We ran SOGGA on Ge1 Ru1 Ti1 in P-62m, hexagonal and found that its density of states N(E) averaged over approximately EF ± 0.2 eV is 0.640 states/eV per atom.
When Cd2 Ra1 Sb2 in P-3m1, trigonal (in the unit cell of RaCd2As2) is calculated with PBEsol, the lowest zone-center optical phonon frequency (negative if imaginary) is 46.05 cm-1.
When Cl2 Hf1 I4 K2 in C2/m, monoclinic is calculated with LAK, the computed lowest direct bandgap is 2.608 eV.
When Cs2NaIrCl6 in Fm-3m (+1.6% uniaxial strain along [110], other dimensions held) is calculated with rev-vdW-DF2, the E_strain is -2.456 meV per atom and the uniaxial stress (+ tensile, − compressive) is 0.643 GPa.
When Cu2 In1 in Cmcm, orthorhombic is calculated with r2SCAN, the mean atomic volume is 15.0 A^3/atom.
When Al1 Ga1 In2 Se4 in I-42m, tetragonal is calculated with LDA, the speed of sound (longitudinal, polycrystalline) is 3.651 km/s, the transverse elastic wave velocity in the polycrystal is 2.174 km/s and the ΘD (elastic) is 248.1 K.
When MoCu2Ni in P4/mmm (on the lattice of MoRu2Ni) is calculated with BLYP, the computed energy band gap is 0.00 eV.
We ran PBEsol on AgPb2Br5 in C2/c (at 1.5 GPa) and found that its mean atomic volume is 27.2 A^3/atom. As measured, AgPb2Br5 (C2/c) at ambient pressure has a volume of 29.22 Å³/atom (diffraction).
When Sc2 Si1 Te1 in R3m, rhombohedral is calculated with r2SCAN, the D_calc is 4.364 g/cc, the mean nearest-neighbor separation is 2.783 Å, the lattice constant a is 3.994 Å, the unit-cell edge length c is 20.30 Å and the mean distance d_avg of the 6 nearest atoms from the Si site is 2.718 Å.
When NiPtCu8 in P4/m is calculated with optB86b-vdW (remark: doubtful: it includes the strain energy of another functional's geometry), the enthalpy of formation is -0.04 eV per atom.
When Pb1 Sn5 Te6 in C2/m, monoclinic is calculated with LDA (remark: doubtful: the gap is so narrow that the bands may be crossed or inverted), the computed lowest direct bandgap is 0.068 eV.
We ran LDA on K1 Pb2 Rb1 Sb2 in P4mm, tetragonal and found that its density of states N(E) averaged over approximately EF ± 0.2 eV is 0.405 states/eV per atom.
When Mg3InN3 in P4/mmm is calculated with TPSS, the density of states N(E) averaged over approximately EF ± 0.2 eV is 0.398 states/eV per atom.
We ran LDA on CaAuLi in Imm2 (at 6 GPa) and found that its computed energy band gap is 0.00 eV. Measurements on CaAuLi (Pnma) at ambient pressure find a band gap of 0 eV (metallic, no gap).
When Ag1 F4 Sb1 in P4/mmm, tetragonal is calculated with PBEsol+D4, the enthalpy of formation is -1.77 eV per atom.
We ran B3PW91 on CuMg2AlS4 in I-4 and found that its computed energy band gap is 3.79 eV.
When Ni1 Sr1 Zn2 in R3m, rhombohedral (in the unit cell of SrNiCu2) is calculated with r2SCAN, the mean nearest-neighbor separation is 2.540 Å and the mean distance d_avg of the 6 nearest atoms from the Zn site is 2.453 Å.
When L12 Ni3Fe in Pm-3m is calculated with optB88-vdW, the density of states N(E) averaged over approximately EF ± 0.2 eV is 0.810 states/eV per atom, the average vF is 2.693 10⁵ m/s, the spin polarization P close to the Fermi level is -62.33 % and the maximum site-projected spin moment is 2.833 μB. Experimentally, Ni3Fe (Pm-3m) has an ordered moment of 2.97 μB (for Fe, neutron diffraction).
We ran r2SCAN on In2B2AsP3 in Pm and found that its mean atomic volume is 18.4 A^3/atom.
When Bi1 Sb1 Se1 Te2 in P2/m, monoclinic is calculated with PET-OMat-S+D3(BJ) (machine-learned potential), the B0 is 34 GPa.
We ran PET-OMAD-S (machine-learned potential) on α-cristobalite SiO2 in P41212 and found that its second-order elastic constant C44 is 67.72 GPa, its Poisson's ratio νH in the Hill approximation is -0.274, its speed of sound (longitudinal, polycrystalline) is 5.250 km/s, its transverse elastic wave velocity in the polycrystal is 4.092 km/s and its ΘD (elastic) is 528.6 K. In the lab, it shows a C44 of 67.2 GPa (single crystal, Brillouin scattering), a Poisson's ratio of -0.166 (α-cristobalite, 298 K, isotropic aggregate average from single-crystal elastic constants) and a Debye temperature of 475 K (α-cristobalite, calorimetric, low-temperature limit, approximate). In the lab, SiO2 (amorphous, fused silica) shows a transverse speed of sound of 3800 m/s (298 K, approximate typical value). In the lab, SiO2 (quartz, P3121) shows a longitudinal speed of sound of 5.8 km/s.
When F5 V1 in P4/n, tetragonal (at p = 3 GPa) is calculated with evGW@r2SCAN, the computed lowest direct bandgap is 9.356 eV.
We ran vdW-DF-cx on Nb2 Ti6 V1 Zn3 in Cmmm, orthorhombic and found that its density of states N(E) averaged over approximately EF ± 0.4 eV is 1.272 states/eV per atom.
We ran PBEsol+U on anatase (TiO2) and found that its lowest zone-center optical phonon frequency (negative if imaginary) is 174.2 cm-1, its average electronic part of the relative permittivity is 6.092, its static refractive index n(0) averaged over directions is 2.468 and its extraordinary minus ordinary refractive index is -0.071. Measurements on it find an electronic permittivity of 6.25 (anatase, single crystal, from square of refractive index), a refractive index of 2.55 (anatase, in air) and a size of the birefringence of 0.07 (anatase, single crystal, at 589 nm).
We ran PBEsol on Ca2 Se5 Zn3 in R3m, rhombohedral and found that its reciprocal of the direction-averaged inverse hole effective mass is 0.399 m_e.
When Ca4 Ir1 N4 Rh2 Ru1 in Fmmm, orthorhombic is calculated with r2SCAN, the mean atomic volume is 15.8 A^3/atom.
When SrCuF4 in I4/mcm is calculated with HSE06, the magnetization M is 0.17 μB per atom.
We ran optB88-vdW on Mg2 O4 Si1 in P-3m1, trigonal (+1.2% uniaxial deformation along [11-20]) and found that its computed energy band gap is 4.84 eV. In the lab, unstrained Mg2 O4 Si1 (forsterite, Pnma) shows a band gap of 7.8 eV.
When Ba1 Cu1 O2 in Cmmm, orthorhombic is calculated with r2SCAN+D3(BJ)-ATM, the mean atomic volume is 14.9 A^3/atom.
When Fe5 Ga1 in Cmmm, orthorhombic is calculated with HSE06 (remark: without LO-TO splitting), the maximum zone-center phonon frequency (no LO-TO splitting) is 293 cm-1.
We ran PET-OMat-S+D3(BJ) (machine-learned potential) on Br5 K2 S1 Ta1 in I4mm, tetragonal and found that its enthalpy of formation is -1.53 eV per atom.
When MgRhCuSn in F-43m is calculated with BEEF-vdW, the enthalpy of formation is -0.32 eV per atom.